First-principles data

GaRuZrMg (space group F4̄3m, cubic) by PBEsol -> volume 16.6 Å³/atom
rock-salt vanadium monocarbide by r2SCAN -> formation energy -0.59 eV/atom [measured: formation enthalpy -100.83 kJ/mol (298 K)]
BaCsClBr₂ (space group P4/mmm, tetragonal) by PBE -> elastic constant C33 40.96 GPa, elastic constant C44 2.92 GPa
Mo₂SnWTe₈ (space group P3m1, trigonal) by HSE06 -> calculated band gap 0.00 eV
CaHfMn4Si4 (space group C2/m) by PET-OMat-S (machine-learned potential) -> lowest optical phonon at the zone centre (negative if imaginary) 93.28 cm⁻¹
HfSi2 (space group Fm-3m) by LDA -> volume 19.4 Å³/atom [measured: HfSi2 (Cmcm): volume 16.23 Å³/atom (diffraction)]
SnGe3S4 (space group Pm), +0.5% uniaxial strain along [100] by optB88-vdW -> calculated smallest direct gap 0.411 eV [measured: Ge0.75Sn0.25S (Pnma): smallest direct gap 1.43 eV (nanostructure, diffuse reflectance)]
CuAlTe2 (space group Amm2) by AM05 -> density of states within about 0.2 eV of the Fermi level 0.229 states/eV per atom, mean Fermi velocity 8.887 10⁵ m/s
Ba2MnOF6 (space group Cc) by PBE+U -> magnetic moment 0.30 μB/atom
NbHf₄CrN₆ (space group P3̄m1, trigonal), under uniaxial strain of +2.4% in the [0001] direction by PBEsol -> lattice constant a 3.126 Å, lattice constant c 15.28 Å, density 12.11 g/cm³, mean distance to the nearest neighbour 2.191 Å, shortest distance from Nb to its first shell of neighbours 2.234 Å, longest distance from Nb to its first shell of neighbours 2.234 Å
AlPtRhFe (space group Pmmm, orthorhombic), under uniaxial strain of +3% in the [010] direction by PET-OMat-S (machine-learned potential) -> energy relative to the unstrained cell 6.524 meV/atom, uniaxial stress, positive in tension 5.047 GPa
GaInS₂ (space group P6̄m2, hexagonal) by HSE06@PBE -> calculated band gap 1.76 eV